Computed values

cubic perovskite lanthanum ferrite (under 2 GPa) was studied in PET-OMat-S (machine-learned potential), where its cell volume per atom equals 12.2 A^3/atom. Experimentally, LaFeO3 (Pnma) at ambient pressure has a volume of 12.10 Å³/atom (50 K, diffraction).
Within PET-OMat-S (machine-learned potential), Li₃Cu₃PAs (P3m1, no. 156) (uniaxial [1-100] strain of -1%) is found to have a cell volume per atom of 13.8 A^3/atom.
Within PET-MAD-S 1.6 (machine-learned potential), rock-salt SrSe (Fm-3m) (+2% biaxial strain in the (001) plane) is found to have a cell volume per atom of 31.9 A^3/atom. In experiments on unstrained SrSe (Fm-3m), the volume is 30.23 Å³/atom (diffraction).
Within DFT (PBEsol), antifluorite beryllium carbide is found to have a cell volume per atom of 6.7 A^3/atom. When it is measured, the volume is 6.77 Å³/atom (diffraction).
Within DFT (PBEsol), scandium monotelluride (P6₃/mmc, no. 194) (uniaxial [11-20] strain of +3%) is found to have a cell volume per atom of 24.6 A^3/atom. Measurements on unstrained ScTe (P63/mmc) find a volume of 24.71 Å³/atom (293 K, diffraction).
Within DFT (PBE), cobalt arsenide (Pnma, no. 62) (+1.5% biaxial strain parallel to (001)) is found to have a cell volume per atom of 13.7 A^3/atom. Measurements on unstrained CoAs (Pnma) find a volume of 13.52 Å³/atom (diffraction).
C14 TaCr₂ was studied in DFT (r2SCAN), where its cell volume per atom equals 13.7 A^3/atom. Measurements on it find a volume of 14.11 Å³/atom (diffraction).
Within DFT (PBE), MgPb (P4/mmm, no. 123) (+3.6% biaxial strain parallel to (001)) is found to have a cell volume per atom of 26.8 A^3/atom.
delta-tungsten mononitride (-0.5% biaxial strain parallel to (11-20)) was studied in DFT (PBE), where its cell volume per atom equals 10.3 A^3/atom. In experiments on unstrained WN (P-6m2), the volume is 10.23 Å³/atom (diffraction).
ordered HgS₀.₂Se₀.₈ (R3m, no. 160) was studied in SCAN, where its cell volume per atom equals 28.4 A^3/atom.
HfSn₂S₆ (C2/m, no. 12) (under 3 GPa) was studied in rev-vdW-DF2, where its cell volume per atom equals 21.4 A^3/atom.
Ta2O5 (Pbam) was studied in DFT (PBE), where its cell volume per atom equals 17.8 A^3/atom. As measured, Ta2O5 (Pmmm) has a volume of 12.73 Å³/atom (diffraction).
Within DFT (r2SCAN), CdHgSTe (P3m1) (+1.6% biaxial strain in the (0001) plane) is found to have a cell volume per atom of 31.2 A^3/atom.
Within SCAN, α-sodium disulfide (P-62m, no. 189) is found to have a cell volume per atom of 22.2 A^3/atom. In the lab, NaS (R-3m) shows a volume of 26.23 Å³/atom (diffraction).
TaRuRhCo (Pmmm, no. 47) (under 5 GPa) was studied in PET-OMat-S (machine-learned potential), where its cell volume per atom equals 13.6 A^3/atom.
MgHg₄Se₃Te₂ (R3m, no. 160) was studied in PW91, where its cell volume per atom equals 32.5 A^3/atom.
LuIn₂Ga (P4/mmm, no. 123) was studied in RPBE, where its cell volume per atom equals 23.6 A^3/atom.
Within DFT (r2SCAN), face-centered cubic cobalt is found to have a cell volume per atom of 10.9 A^3/atom. When it is measured, the volume is 11.13 Å³/atom (291 K, diffraction).
Within PBE+D3(BJ), NbPtSe₄ (C2/m, no. 12) is found to have a cell volume per atom of 21.3 A^3/atom.
Within DFT-LDA, Ti₂Ni₂GeSi₃ (Pm, no. 6) is found to have a cell volume per atom of 13.2 A^3/atom.
Within DFT (PBE), anti-NiAs-type niobium nitride is found to have a cell volume per atom of 10.8 A^3/atom. When it is measured, the volume is 10.55 Å³/atom (diffraction).
TlGaSeTe (P3m1, no. 156) (-3.6% biaxial strain parallel to (0001)) was studied in PBE+D3(BJ), where its cell volume per atom equals 28.6 A^3/atom.
ordered Ta₁.₅Nb₁.₅Zn₂ (Amm2, no. 38) was studied in DFT (r2SCAN), where its cell volume per atom equals 16.4 A^3/atom.
Within DFT (r2SCAN), Ru2B3 (P63/mmc) is found to have a cell volume per atom of 9.4 A^3/atom. When Ru2B3 (P63/mmc) is measured, the volume is 9.36 Å³/atom (diffraction).